CoMn2Pb [F-43m]
functional: PBEsol
density of states within about 0.2 eV of the Fermi level: 1.326 states/eV per atom
mean Fermi velocity: 2.109 10⁵ m/s
spin polarisation near the Fermi level: -52.90 %
elastic constant C11: 89.76 GPa
elastic constant C12: 101.2 GPa
elastic constant C44: 51.53 GPa

barium iron tantalate [P4/mmm], (001) in-plane biaxial strain of -0.8%
functional: GAM
remark: not the ground state
density of states within about 0.2 eV of the Fermi level: 0.186 states/eV per atom
spin polarisation near the Fermi level: -71.93 %
largest spin moment on one atom: 3.819 μB
energy relative to the unstrained cell: 1.564 meV/atom
mean in-plane stress, positive in tension: -2.094 GPa

L10 NiPt [P4/mmm], +1.2% biaxial strain in the (100) plane
functional: r²SCAN+SOC
density of states within about 0.2 eV of the Fermi level: 1.040 states/eV per atom
largest spin moment on one atom: 0.880 μB
largest orbital moment on one atom, in size: 0.066 μB
expt.: unstrained Ni0.5Pt0.5 (alloy, Fm-3m): ordered moment = 0.28 μB (for Ni, magnetic diffuse neutron scattering)

Ni3Cu2Ga [Cmmm], +1% uniaxial strain along [001]
functional: MS0
density of states within about 0.2 eV of the Fermi level: 0.581 states/eV per atom